Computed values

PBEsol, for the best-conducting or the mean polarisation gives intermetallic Na$_{2}$Zn$_{11}$Al$_{6}$ (R-3m) (wavelength: 633, thickness: 10) a lowest plasmon energy for the most conductive or the average polarisation of 12.64 eV.
r2SCAN predicts that BeB$_{2}$O$_{4}$ (Pc) has a r2SCAN electronic dielectric constant of 2.94.
r2SCAN gives Ca$_{2}$V$_{2}$O$_{7}$ (calcium pyrovanadate) (P-1) a highest Γ-point phonon frequency without LO–TO splitting of 945 1/cm, a Raman scattering efficiency of the strongest peak in the 120–400 cm⁻¹ range of 107.2 10⁻⁹ per cm and steradian, an integrated intensity of the strongest Raman peak between 120 and 400 cm⁻¹ relative to the whole spectrum of 9 % and a differential Raman cross-section per unit volume summed over all non-LO lines between 120 and 400 cm⁻¹ of 482.3 10⁻⁹ per cm and steradian.
Experiment gives CuAlS2 (I-42d) a band gap of 3.49 eV (chalcopyrite, 300 K, direct, electroreflectance). HSE06 gives chalcopyrite copper aluminum disulfide a theoretical bandgap of 3.15 eV.
HSE06 predicts that CuGaGe2P4 (I-42m) has a highest zone-centre vibrational wavenumber from HSE06, excluding the LO shift of 399 1/cm, an integrated molar absorption coefficient of the strongest IR line at the HSE06 level of 880 km/mol per formula unit, a total IR intensity per unit volume (HSE06) of 10.60 km/mol per Å³, a fraction of the total IR intensity in the strongest line (HSE06) of 53 % and a strongest IR-active phonon frequency from the HSE06 hybrid functional of 377 1/cm.
r2SCAN predicts that the (10-11) surface of V2MoN3 (P-6m2) has a specific surface energy of 2.73 J m-2.
strained cells' levels (r2SCAN, without spin-orbit coupling) gives monoclinic copper germanium sulfide an electron deformation potential of 6.3 eV.
r2SCANh gives Cs$_{2}$RbHf$_{3}$Ge$_{3}$SbO$_{16}$ (Cmc2$_{1}$) a static ε$_{r}$ of 8.1.
HSE06 predicts that NaBi$_{4}$Mg$_{2}$O$_{4}$F$_{9}$ (I4/mmm) has a V/N of 13.2 Å3/atom.
vdW-DF3-opt2 gives GeAs$_{4}$ (R-3m) a mass per unit volume of 6.20 g/cm³, an energy above the convex hull of competing phases of 132 meV atom⁻¹ and a density of states at the Fermi level of 0.47 per eV per atom.
a learned potential, on a structure that the potential relaxed and DFT didn't predicts that K6Te (I4/mmm) has a MLIP-relaxed volume (no DFT relaxation) of 73.64 Å3/atom, an E$_{f}$ (MLIP energy and geometry, not DFT-relaxed) of -0.360 eV per atom and a MLIP energy above competing phases (MLIP-relaxed structure, no DFT relaxation) of 145 meV atom⁻¹.
PBEsol predicts that intermetallic HfNb$_{2}$Sn(212) (P4$_{2}$/mmc) has a specific surface energy of 1.91 J m-2.
HSE06+D3 predicts that IrAsS$_{3}$ (Pnma) has a static ε$_{r}$ of 23.4.
r2SCAN gives intermetallic Fe$_{2}$IrAg$_{4}$Au$_{5}$(103) (P4/mmm) a specific surface energy of 1.35 J m-2.
r2SCAN gives Co2Mn7N9 (C2/m) a net spin moment of 0.00 μB/atom.
Measurements on Ir2P (Fm-3m) find a bulk modulus of 306 GPa (cubic anti-fluorite (CaF2-type), 300 K, synchrotron powder XRD in diamond anvil cell). PBEsol gives Ir$_{2}$P (diiridium phosphide) (Fm-3m) a bulk modulus of 307 GPa.
r2SCAN+rVV10 predicts that Ba$_{4}$PdAs$_{2}$ (barium palladium arsenide) (I-42d) (temperature: 300) has a κ$_{L}$ along c at 300 K (r2SCAN-BTE) of 1.10 W/mK.
r2SCAN gives intermetallic MgZr$_{3}$Tc$_{8}$ (P3m1) a mass per unit volume of 8.92 g/cm³, a cohesive energy of the solid of 6.00 eV per atom and a density of states at the Fermi level of 0.934 per eV per atom.
evGW0 from r2SCAN predicts that ScAsSe2S (Pnma) has an evGW0 direct band gap of 1.68 eV.
HSE06 gives Sc$_{2}$(CN$_{2}$)$_{3}$ (scandium carbodiimide) (R-3c) a theoretical min. direct gap of 4.69 eV.
r2SCAN gives GdLuO$_{3}$ (gadolinium lutetium oxide) (R3c) a G of 68 GPa and a Young's modulus of 176 GPa.
r2SCAN+rVV10 gives CdGa2SnP4 (P-42m) a net spin moment of 0.00 μB/atom.
r2SCAN+rVV10 gives In$_{4}$Al$_{3}$Si$_{3}$O$_{12}$Br (P-43n) a net spin moment of 0.00 μB/atom.
r2SCAN+rVV10 gives Zn$_{3}$Sn$_{2}$P$_{4}$Te (Cmc2$_{1}$) a V/N of 23.4 Å3/atom.